Simulation summary

DFT (PBE) gives BaS2 (space group C2/c) (+6.75% shear strain between [100] and [010]) a mean NN distance of 2.475 Å, a minimum first-shell distance around Ba of 3.156 Å and a longest Ba bond length in the first coordination shell of 3.295 Å.

DFT (PBEsol) gives a 2D form of ordered Hf0.5Zr0.5O2 (+2% uniaxial strain in its plane, at right angles to a shortest lattice vector) a lowest zone-center optical phonon frequency (negative if imaginary) of 74.96 1/cm.

DFT (PBEsol) gives SrBaF4 (space group P4/mmm) an elastic stiffness constant C33 of 113.3 GPa, an elastic stiffness constant C44 of 27.73 GPa, a polycrystalline Poisson's ratio ν (Hill average) of 0.308, a polycrystalline longitudinal sound velocity of 4.730 km/s, a polycrystalline transverse sound velocity of 2.492 km/s and a θ_D^el of 318.4 K.

DFT (PBE) predicts that CaF2 (space group P42/mnm) (+2.4% biaxial strain in the (001) plane) has a ΔE vs. the undeformed cell of 5.634 meV/atom and a direction-averaged in-plane stress σ_ip (positive for tension) of 2.297 GPa.

DFT (PBEsol) gives Ga3P2As (space group P3m1) (+1.8% shear strain between [1-100] and [0001]) a harmonic mean of the directional hole effective masses of 0.164 m_0, a ΔE vs. the undeformed cell of 0.943 meV/atom and a shear stress of 0.806 GPa.

DFT (PBE) gives a 2D form of GeO an ionization energy of 5.38 eV.

DFT-LDA predicts that rock-salt CsF (remark: without LO-TO splitting) has a top zone-centre optical mode of 136 1/cm. Measurements on CsF (Fm-3m) find a highest zone-centre phonon of 127 cm⁻¹ (film, far-infrared transmission).

DFT-LDA predicts that Mn2Fe3PtNi4 (space group P4mm) has a D(E) averaged from about 0.2 eV below to about 0.2 eV above E_F of 0.935 states/eV per atom, a spin polarization near the Fermi level of -38.36 % and a highest spin magnetic moment among all atomic sites of 3.308 μB.